Simulation summary

Th₂KS₄Cl (I4/mcm); HSE06+D3; computed E_g (direct) 2.30 eV; density 5.61 g/cm3
PbPdCs (F4̄3m); DFT (r2SCAN); total magnetic moment per atom 0.0 μ_B/atom
Fe₆Sr₅O₁₈ (Immm); DFT (r2SCAN); E_form -2.1 eV atom⁻¹
Sn₃Al₃Yb₂ (Immm); DFT (r2SCAN); total magnetic moment per atom 0.0 μ_B/atom
BaUO4 (P21/c); DFT (r2SCAN); total magnetic moment per atom 0.0 μ_B/atom
Cu₃Pt₂IrMn₂ (P4/mmm); DFT (r2SCAN); maximum magnetic moment on an individual atom 3.78 μ_B; volume magnetization μ_0M 0.00 T; magnitude of the spin polarization at the Fermi level 0.0 %; magnetic energy difference ΔE = E_other − E_FM (lowest-energy other order) -165 meV per magnetic atom
TiCsTe₂ (C2/m), double counting: fixed, kelvin: 600; PBEsol+DMFT at 600 K with a fixed double counting, paramagnetic; paramagnetic DMFT band gap 0.0 eV; DFT+DMFT mass enhancement factor 2.4; DMFT electronic specific heat coefficient per formula unit 46.6 mJ/(mol K²); largest long-lived local moment of the paramagnet along a single axis from dynamical mean-field theory 1.0 μ_B; max. local √⟨m_z²⟩ (DMFT) 1.66 μ_B
Tl2BrCl (R-3m); DFT (r2SCAN); high-frequency dielectric constant ε_∞ (r2SCAN) 4.47
FeMn₃ (P6₃/mmc), spin-unpolarized; DFT (PBE); E_form 0.1 eV atom⁻¹
Co4NiIr (P-6); DFT (r2SCAN); E_form 0.0 eV atom⁻¹
ZnGdBr₅ (P4/n); DFT (r2SCAN); atomic volume 32 Å³/atom
Ba2Ag11Al6 (R-3m), no spin; DFT (r2SCAN); E_form -0.2 eV atom⁻¹
GaPt₄Mn₃ (P4/mmm); DFT (PBE); density 14.29 g/cm3; formation energy ΔE_cp relative to the most competing phases 20 meV/atom; cohesive energy (E_coh) 5.05 eV atom⁻¹; DOS(E_F) 0.11 per eV per atom
Be₆O₉B₂ (C2/c); DFT (r2SCAN); bulk modulus B_0 179 GPa
CrNa₂F₄ (P2₁/c); r2SCAN+U+rVV10; atomic volume 12 Å³/atom [measured: volume = 12.92 Å³/atom (diffraction)]
Ti₂GaCsO₆ (Immm); r2SCAN+rVV10; total magnetic moment per atom 0.0 μ_B/atom
CaBi2Te2S2 (Pnma); rev-vdW-DF2; E_form -0.7 eV atom⁻¹
CoKCl₄ (F222); r2SCAN+U; total magnetic moment per atom 0.0 μ_B/atom
InCa₂AgSe₄ (Cmmm); r2SCAN+rVV10; E_form -1.4 eV atom⁻¹
Tl₄CsF₅ (Ama2); DFT (PBE); E_form -1.9 eV atom⁻¹
AuHg2I (P6/mmm); DFT (r2SCAN); total magnetic moment per atom 0.0 μ_B/atom
MnBeF₄ (Cmm2); r2SCAN+U+rVV10; atomic volume 11 Å³/atom
CoCa₄O₅ (R3̄m); DFT (r2SCAN); E_form -2.8 eV atom⁻¹
SrSn2As2 (R-3m); r2SCAN+rVV10; E_form -0.7 eV atom⁻¹
melilite-type MgCa₂Ge₂O₇; r2SCANh; computed E_g (direct) 5.35 eV; density 3.68 g/cm3; formation energy ΔE_cp relative to the most competing phases 55 meV/atom
RuCrSr₂O₆ (R3̄), double counting: following, kelvin: 600; PBEsol+DMFT at 600 K; proportion of states on the magnetic ions at the poorer edge of the DMFT band gap, defined as 0 if the gap is absent or set by a broad band 46 %
BeNa₃Cl₅ (Fm3̄m); r2SCAN+rVV10; total magnetic moment per atom 0.0 μ_B/atom
LiSrWF8 (I-4); r2SCAN+U; atomic volume 13 Å³/atom
FeO₂ (iron dioxide) (Pca2₁); r2SCAN+U; total magnetic moment per atom 0.0 μ_B/atom
Ni₂ScLu (Pmmn); DFT (r2SCAN); density 8.08 g/cm3; formation energy ΔE_cp relative to the most competing phases 23 meV/atom; cohesive energy (E_coh) 4.85 eV atom⁻¹; DOS(E_F) 0.65 per eV per atom
Fe₂MnLi₃F₁₂ (I4₁md), transition: Néel; r2SCAN+U fit to orders, Monte Carlo; T_N (fit to magnetic configurations) 91 K
AuAg₂SI (P2₁), spin-unpolarized; r2SCAN+rVV10; computed electronic band gap 1.6 eV